{"compound": "trigonal MoSnSi", "space_group": "P3_212, trigonal", "method": "DFT-PBEsol", "calculated Eg^dir [eV]": 0.357}
{"compound": "monoclinic Mg5ZnO6", "space_group": "C2/m, monoclinic", "system": "(100)-oriented surface, thickness t = 19.0 Å", "method": "vdW-DF2", "calculated Eg^dir [eV]": 3.698}
{"compound": "orthorhombic ordered GeS0.5Se0.5", "space_group": "Pmc2_1, orthorhombic", "system": "two-dimensional structure, 4L", "method": "HSE06@PBE", "calculated Eg^dir [eV]": 1.488, "expt.": "bulk GeS0.5Se0.5 (alloy, Pnma): smallest direct gap = 1.38 eV (polarised absorption and photoreflectance)"}
{"compound": "monoclinic ordered Sb2S1.5Te1.5", "space_group": "Cm, monoclinic", "system": "two-dimensional structure, 1 ML", "method": "HSE06@PBE", "calculated Eg^dir [eV]": 1.190}
{"compound": "zinc-blende cadmium monosulfide", "system": "(110)-oriented surface, thickness t = 16.8 Å", "method": "HSE06@PBE", "calculated Eg^dir [eV]": 2.218, "expt.": "bulk CdS (sphalerite, F-43m): band gap = 2.42 eV (298 K)"}
{"compound": "orthorhombic SiP", "space_group": "Cmc21", "method": "DFT-HSE06", "calculated Eg^dir [eV]": 1.994, "expt.": "band gap = 1.71 eV"}
{"compound": "α-quartz germanium(IV) oxide", "method": "HSE06@PBE", "calculated Eg^dir [eV]": 5.332, "expt.": "band gap = 6.6 eV (hexagonal, quartz type)"}
{"compound": "cotunnite (PbCl2)", "space_group": "Pnma", "system": "(010) surface, 4.5 Å film", "method": "GLLB-SC", "calculated Eg^dir [eV]": 5.845, "expt.": "PbCl2 (Pnma): band gap = 4.86 eV (probably a direct gap, at an unstated temperature, from optical spectra, on microcrystals embedded in NaCl)"}